First-principles data

Calculations on sodium ferrite (space group I-42d, #122) with DFT (r2SCAN) yield a largest atomic moment of 3.52 μB, a magnetisation of 0.00 T and a lead of parallel spins over the best other order of -411 meV per magnetic atom. When NaFeO2 (R-3m) is measured, the saturation moment per atom is 1.25 μB (in a saturating field, pulsed-field magnetization to 25 T). When NaFeO2 (β, Pna21) is measured, the ordered moment is 4.2 μB (for Fe, 290 K).

Calculations on TlCoCl4 (space group P1, #1) with r2SCAN+U (remark: the magnetic order is undecided) yield a largest atomic moment of 2.57 μB, a magnetisation of 0.19 T, a size of the spin polarisation at Fermi level of 10 % and a lead of parallel spins over the best other order of 2 meV per magnetic atom.

With r2SCAN+U, we obtain for Ba2YMoO6 (space group Immm) a largest atomic moment of 0.53 μB and a magnetisation of 0.00 T.

Calculations on Sr3MnS5 (space group P63/m, #176) with DFT (r2SCAN) yield a largest atomic moment of 4.33 μB, a magnetisation of 0.00 T and a lead of parallel spins over the best other order of -82 meV per magnetic atom.

With DFT (r2SCAN), we obtain for Mn7PoO12 (space group Pmm2, #25) a largest atomic moment of 3.87 μB, a magnetisation of 1.59 T and a size of the spin polarisation at Fermi level of 100 %.

Calculations on RbMnTiO4 (space group C2/m, #12) with r2SCAN+U+rVV10 yield a largest atomic moment of 3.32 μB, a magnetisation of 0.00 T and a lead of parallel spins over the best other order of -26.5 meV per magnetic atom.

With DFT (r2SCAN), we obtain for PrMnCo4 (space group P63/mmc, #194) (remark: 4f moments left out) a largest atomic moment of 3.32 μB, a magnetisation of 1.24 T, a size of the spin polarisation at Fermi level of 46 % and a lead of parallel spins over the best other order of 149 meV per magnetic atom.

With r2SCAN+rVV10, we obtain for Gd5Bi3 (space group P63/mcm, #193) a largest atomic moment of 7.60 μB and a size of the spin polarisation at Fermi level of 21 %.

With r2SCAN+U, we obtain for Mn3F8 (space group C2) a largest atomic moment of 4.17 μB, a magnetisation of 0.95 T and a lead of parallel spins over the best other order of 10.7 meV per magnetic atom.

With r2SCAN+rVV10, we obtain for palladium(II) chloride (space group R-3m, #166) a largest atomic moment of 1.23 μB, a magnetisation of 0.00 T and a lead of parallel spins over the best other order of -12 meV per magnetic atom.

With DFT (r2SCAN), we obtain for Fe6NiAs (space group I4/mmm, #139) a largest atomic moment of 2.88 μB, a magnetisation of 2.10 T, a size of the spin polarisation at Fermi level of 55 % and a lead of parallel spins over the best other order of 172.8 meV per magnetic atom.

With r2SCAN+rVV10, we obtain for Li2MnSe2 (space group R-3m, #166) a largest atomic moment of 4.26 μB, a magnetisation of 0.00 T and a lead of parallel spins over the best other order of -83 meV per magnetic atom.

With DFT (PBE), we obtain for CoCr2O7 (space group C2, #5) a largest atomic moment of 2.34 μB, a magnetisation of 0.00 T and a lead of parallel spins over the best other order of -5 meV per magnetic atom.

Calculations on Mn3FeGaCrO8 (space group R3m, #160) with r2SCAN+U yield a largest atomic moment of 4.03 μB, a magnetisation of 0.91 T, a size of the spin polarisation at Fermi level of 100 % and a lead of parallel spins over the best other order of -121.8 meV per magnetic atom.

Calculations on MgMnSi (space group P4/nmm, #129) with DFT (r2SCAN) yield a largest atomic moment of 3.92 μB, a magnetisation of 0.00 T, a size of the spin polarisation at Fermi level of 0.0 % and a lead of parallel spins over the best other order of -270 meV per magnetic atom.

Calculations on lepidocrocite (iron oxyhydroxide) (space group Cmcm, #63) with DFT (r2SCAN) yield a largest atomic moment of 3.80 μB, a magnetisation of 0.00 T and a lead of parallel spins over the best other order of -182 meV per magnetic atom. When FeO2H (α (goethite), Pnma) is measured, the ordered moment is 4 μB (for Fe). When FeO2H (α, goethite, Pnma) is measured, the saturation magnetisation is 0.0025 T (298 K, approximate, weak ferromagnetism of antiferromagnet).